DFT results

ScGa2AlO6 in R3, -1.5% biaxial strain in the (0001) plane / DFT-PBE / ε⊥ (normal to the (0001) plane) 1.108 %
ZrSi5C6 in #156 / DFT (LDA) / directionally averaged hole effective mass (harmonic mean) 0.891 m₀
Cr4InAuSe8 in #216, in the unit cell of AuInCr4S8 / DFT-PBEsol / electronic density of states near the Fermi level (within about 0.4 eV) 0.236 states/eV per atom / spin polarisation near the Fermi level 16.00 % / largest local spin magnetic moment μ_spin 2.525 μB
PdPtSe2S2, isolated sheet, biaxially strained in plane by +0.8% / PET-MAD-S 1.6 (machine-learned potential) / total energy per atom referenced to zero strain 1.505 meV atom⁻¹ / mean in-plane 2D stress (positive = tensile) 1.126 N/m
Si3C2Sn in #156, (0001) biaxial strain, ε∥ = +2.4%, ε⊥ = 0 / DFT-r2SCAN / total energy per atom referenced to zero strain 14.62 meV atom⁻¹ / avg. in-plane stress (+ = tension) 5.926 GPa
2H-barium manganite in #194, +2% biaxial strain parallel to (10-10) / DFT-PBEsol (remark: not the ground state) / volume per atom 14 A^3/atom; vs experiment: unstrained BaMnO3 (P63/mmc): volume = 13.54 Å³/atom (diffraction)
Pb2SSe in #10, +2% biaxial strain parallel to (010) / PET-MAD-S 1.6 (machine-learned potential) / total energy per atom referenced to zero strain 6.034 meV atom⁻¹ / avg. in-plane stress (+ = tension) 1.657 GPa
iron tetraboride in #58, +3% biaxial strain parallel to (010) / PET-OMAD-S (machine-learned potential) / volume per atom 7 A^3/atom; vs experiment: unstrained FeB4 (Pnnm): volume = 7.28 Å³/atom (diffraction)
anhydrite III (calcium sulfate) in #180 / DFT-PBEsol / formation energy from the elements -2.3 eV per atom; vs experiment: formation enthalpy = -340.64 kcal/mol (α, soluble)
tantalum nitride in #109, +1% biaxial strain parallel to (001) / DFT-PBE / calculated energy gap 0.6 eV; vs experiment: unstrained TaN (ε, hexagonal, P-62m): band gap = 0 eV (a metal, no gap)
YScTa2O8 in P2, +0.8% uniaxial strain along [010] / DFT-PBEsol (remark: doubtful) / directionally averaged hole effective mass (harmonic mean) 2.734 m₀
WSO6 in I4/mmm, at 7.5 GPa / DFT-PBE (remark: doubtful) / directionally averaged hole effective mass (harmonic mean) 1.424 m₀
TaSi5C2Ge4 in #6 / PW91 (remark: doubtful: it includes the strain energy of another functional's geometry) / formation energy from the elements 0.2 eV per atom
tetrataenite (FeNi) / WC (remark: doubtful: it includes the strain energy of another functional's geometry) / formation energy from the elements -0.1 eV per atom
Mn3Ge in #194 / DFT-PBEsol / formation energy from the elements -0.1 eV per atom
Ni3PdGe2Si2 in #6, +0.8% biaxial strain parallel to (100) / DFT (LDA) / electronic density of states near the Fermi level (within about 0.2 eV) 0.280 states/eV per atom / avg. in-plane stress (+ = tension) 1.833 GPa
SnTiS4, isolated sheet, biaxially strained in plane by -3% / MACE-MPA-0 (machine-learned potential) / lowest optical phonon frequency at Γ (imaginary shown as negative) -66.80 cm^-1
CuCsO2 in #63 / DFT-PBEsol (remark: doubtful) / mean clamped-ion dielectric constant 4.043 / static refractive index n(0) averaged over directions 2.011
GaIn6Sb7 in #160 / SevenNet-0 (machine-learned potential) / Voigt–Reuss–Hill shear modulus 12.63 GPa / Young's modulus (Voigt–Reuss–Hill average) 34.05 GPa / elastic constant C11 55.09 GPa / elastic constant C12 29.08 GPa / elastic constant C13 27.41 GPa / elastic constant C33 57.99 GPa
AlCu2Ag2 in #107 / DFT-PBEsol / volume per atom 14 A^3/atom
Si3C2Ge in P3m1, at 5 GPa / DFT-r2SCAN / volume per atom 13 A^3/atom
MgYAuPb in F-43m, +1% biaxial strain in the (001) plane / AM05 / volume per atom 23 A^3/atom
AuPd in #166, +1.5% biaxial strain parallel to (10-10) / PET-MAD-S 1.6 (machine-learned potential) / total energy per atom referenced to zero strain 3.036 meV atom⁻¹ / avg. in-plane stress (+ = tension) 2.029 GPa
NbAlPb2O6 in #123 / DFT-PBE / directionally averaged hole effective mass (harmonic mean) 0.456 m₀